Simulation summary

Compound & Symmetry & Case & Theory & Calculated minimum direct band gap [eV] & observed \\
\hline
wurtzite lithium bromide & - & - & PBE0@PBE & 6.878 & LiBr (Fm-3m): band gap = 7.6 eV \\
SrY2SnO6 & No. 155 & at the lattice parameters of SrBi2SnO6 & HSE06@PBE & 2.882 & - \\
InGaP2 & No. 156 & - & HSE06@PBE & 1.179 & Ga0.5In0.5P (alloy, F-43m): band gap = 1.85 eV (direct) \\
Ru2GeSi & No. 4 & - & rev-vdW-DF2 & 0.289 & RuSi0.5Ge0.5 (alloy, P213): band gap = 0.2 eV (electrical transport) \\
zirconium disulphide & - & sheet & rev-vdW-DF2 & 1.629 & - \\
KLaSn2O6 & P4/mmm & at 10 GPa & PBE0@PBE & 5.218 & - \\
CdHgZn2S4 & No. 8 & - & HSE06@PBE & 1.879 & - \\
2H-CuGaO2 & P63/mmc & - & GW (G₀W₀@PBEsol) & 2.753 & CuGaO2 (Pna21): band gap = 1.47 eV (powder, diffuse reflectance absorption edge) \\
Sc2Ge2Se5 & No. 164 & - & HSE03 & 1.070 & - \\
Cu2InAlO4 & No. 164 & - & r2SCAN & 1.827 & - \\
SnGeSi2O8 & No. 1 & +3% biaxial strain parallel to (001), zero out-of-plane strain & PBEsol & 3.036 & - \\
orthorhombic ferrous disulfide & - & - & GW (G₀W₀@PBE) & 1.321 & - \\
2H-carborundum & No. 186 & starting from the wurtzite structure & rev-vdW-DF2 & 4.021 & SiC (3C, F-43m): smallest direct gap = 5.8 eV (X5v-X1c critical point transition, assigned with band calculation, reflectivity) \\
SnSi5Ge6 & No. 5 & uniaxially strained by +2% along [010] & AM05 & 0.434 & - \\
CdZnS2 & No. 156 & - & PBE0 & 3.015 & - \\
ZnAl6SiN8 & Pm & +1.5% biaxial strain in the (010) plane, other dimensions held & HSE06@PBE & 4.904 & - \\